Simulation summary

* AgInCl4 (I-4), at 3 GPa: TASK calculated energy gap 3.82 eV
* LaTaO4 (Cmc21): B3PW91 calculated energy gap 5.20 eV
* Ga₅P₄Sb (No. 44): M06-SX calculated energy gap 1.42 eV
* MgGeN₂ (magnesium germanium nitride) (No. 156), -2% uniaxial strain along [0001]: DFT-LDA calculated energy gap 0.26 eV [measured: MgGeN2 (Pna21): band gap = 4.28 eV (film, optical transmittance)]
* CsScGeBr₆ (No. 149), +4.5% shear strain between [11-20] and [0001]: DFT (r2SCAN) calculated energy gap 3.03 eV
* V₂Pt₃Zn (No. 123), +0.75% uniaxial strain along [001]: r2SCAN+SOC calculated energy gap 0.00 eV
* MgBi₄O₈ (No. 2), -1% biaxial strain in the (001) plane: hybrid DFT (HSE06) calculated energy gap 2.02 eV
* Si₂N₂O (disilicon dinitride oxide) (No. 36), +1.12% shear strain between [001] and [100]: MS-PBEl calculated energy gap 5.54 eV
* SnCl₂ (stannous chloride) (No. 12), -1.2% biaxial strain in the (100) plane: r2SCAN+rVV10 calculated energy gap 2.33 eV [measured: unstrained SnCl2 (Pnma): band gap = 3.9 eV]
* InMnO3 (P63/mmc), at 3 GPa: hybrid DFT (HSE06) (remark: doubtful) calculated energy gap 0.38 eV
* RbAgBr₂ (No. 129): DFT-LDA calculated energy gap 1.12 eV
* AgGa₂AsTe₂ (No. 119): WC calculated energy gap 0.00 eV
* SrBi2Al2O7 (R32): hybrid DFT (HSE06) calculated energy gap 4.59 eV
* ZrSnS₄ (No. 156), 2 + 2 superlattice: rev-vdW-DF2 calculated energy gap 0.90 eV
* CsRbLi₂Br₄ (No. 38): hybrid DFT (HSE06) calculated energy gap 5.55 eV
* Zr₄InSnN₂ (No. 187): hybrid DFT (HSE06) calculated energy gap 0.00 eV